HSE06@PBE gives trigonal Cd₄SeTe₃ (P3m1) (+1% isotropic strain within the (0001) plane) a calculated minimum direct energy gap of 1.037 eV. rSCAN predicts that tetragonal Ba₂ZrSnO₆ (P4/mmm) (+1% isotropic strain within the (001) plane) has a directionally averaged hole effective mass (harmonic mean) of 1.237 m0. DFT-PBEsol predicts that rock salt calcium sulfide (Fm3̄m) has a one-third of the trace of the high-frequency dielectric tensor of 5.210, a polarization-averaged long-wavelength refractive index of 2.283 and a refractive index difference ne − no of 0.000. DFT-PBEsol predicts that TiSi (Cmmm) (+0.5% biaxial strain in the (010) plane) has a unit cell dimension a of 3.644 Å, a lattice constant b of 4.089 Å, a cell parameter along the c axis of 3.813 Å, a volumetric mass density of 4.440 g/cm³, an average distance from each atom to its closest neighbor of 2.637 Å and a d_min(Si–first shell) of 2.637 Å. Experiment gives unstrained TiSi (orthorhombic, Pnma) a density of 4.34 g/cm³ (printed as specific gravity). DFT-r2SCAN predicts that monoclinic Ga₆P₄SbAs (Cm) (constrained to the In₆P₄SbAs lattice) has a lowest q = 0 optical phonon frequency ν_opt (minus sign if imaginary) of 74.50 cm^-1. DFT (LDA) gives tetragonal CdSnO₂ (P4mm) an atomic volume of 16 Å^3/atom. DFT-PBEsol gives cubic TiBiO₃ (Pm3̄m) an atomic volume of 12 Å^3/atom. LAK gives a sheet of Sn2SSe a calculated minimum direct energy gap of 1.590 eV. DFT-r2SCAN predicts that Mn2InO4 (Fd-3m) has a maximum site-projected spin moment of 4.210 Bohr magnetons. HSE06@PBE predicts that alpha-tin selenide (strained +2.4% in shear between [001] and [100]) (remark: doubtful: the step to a band edge, which was taken from another method's bands, may not hold here) has a calculated band-gap energy of 1.2 eV. When unstrained SnSe (Pnma) is measured, the band gap is 0.9 eV (indirect). GW (G0W0 from PBE) predicts that trigonal K₂NaCl₃ (P3̄m1) has a calculated band-gap energy of 7.9 eV. SevenNet-0+D3(BJ) (machine-learned potential) gives In2PAs (Pmn21) an atomic volume of 27 Å^3/atom. DFT-PBE gives monoclinic Fe₂BSb (P2₁) a net magnetic moment μ of 0.9 μB per atom. DFT-PBE predicts that BiF3 (Fm-3m) has an electron band mass of 0.55 m0. DFT-PBEsol gives tetragonal MnCoPd₃Ni₃ (P4̄m2) (+3% (100) biaxial strain, out-of-plane dimension fixed) an electronic DOS in a window of about ±0.2 eV centered on the Fermi energy of 1.166 states/eV per atom, a spin polarization near the Fermi level of -66.61 %, a maximum site-projected spin moment of 3.613 Bohr magnetons and a mean in-plane normal stress in the tension-positive convention of 10.73 GPa. HSE06@PBE predicts that SnSiO4 (I-4) has a calculated minimum direct energy gap of 5.373 eV. GFN1-xTB (tight binding) predicts that α-silicon nitride (under uniaxial strain of +0.8% in the [0001] direction) has an atomic volume of 11 Å^3/atom. Experimentally, unstrained Si3N4 (P31c) has a volume of 10.49 Å³/atom (diffraction). DFT-PBEsol predicts that MoGePt (I4mm) (remark: doubtful) has an electronic DOS in a window of about ±0.2 eV centered on the Fermi energy of 0.208 states/eV per atom. DFT-PBEsol gives tetragonal SiGe₂C (P4̄m2) an atomic volume of 16 Å^3/atom. DFT-PBEsol gives GeSi5 (P3m1) (+2.25% biaxial strain in the (0001) plane) an atomic volume of 21 Å^3/atom. DFT-PBE gives cubic zirconium nitride a unit cell dimension a of 4.594 Å, a volumetric mass density of 7.210 g/cm³, an average distance from each atom to its closest neighbor of 2.297 Å, a d_min(N–first shell) of 2.297 Å and a longest center-to-vertex distance in the N coordination polyhedron of 2.297 Å. When ZrN (Fm-3m) is measured, a = 4.577 Å (fcc) and the density is 7.3 g/cm³ (B1, X-ray). DFT-PBE gives monoclinic HfGeSi₄N₈ (Pm) a bulk modulus B of 193 GPa. DFT-PBEsol predicts that a sheet of ZnCdP₂S₆ has an E_vac − E_CBM of 4.2 eV. DFT-PBEsol predicts that cubic LaFe₄P₁₂ (Im3̄) (+1.5% isotropic strain within the (001) plane) has a calculated band-gap energy of 0.0 eV. When unstrained LaFe4P12 (Im-3) is measured, the band gap is 0 eV (a metal, no gap). DFT-PBE predicts that ZnCo3C (Pm-3m) has a net magnetic moment μ of 0.2 μB per atom. DFT-PBE predicts that CsCl-type potassium iodide has a one-third of the trace of the high-frequency dielectric tensor of 3.201. In the lab, KI (Fm-3m) shows an electronic permittivity of 2.7 (table mostly at 300 K). GW (G0W0 from PBE) gives zinc blende indium phosphide a calculated minimum direct energy gap of 0.901 eV. When it is measured, the band gap is 1.35 eV (300 K). DFT (LDA) gives orthorhombic Ta₂NbCN₂ (Amm2) a heat of formation of -1.2 eV/atom. r2SCAN+rVV10 predicts that ZrTiTa2Ir4Si4 (Pm) (-2% biaxial strain in the (001) plane) has an electronic DOS in a window of about ±0.4 eV centered on the Fermi energy of 0.468 states/eV per atom. DFT-PBEsol gives ZrAuSiAs (P4/nmm) a heat of formation of -0.6 eV/atom. DFT (LDA) predicts that tetragonal GaAlBi₂ (P4̄m2) has an atomic volume of 31 Å^3/atom. TPSS gives cubic lanthanum vanadite (Pm3̄m) (remark: not the ground state; doubtful) a net magnetic moment μ of 0.4 μB per atom.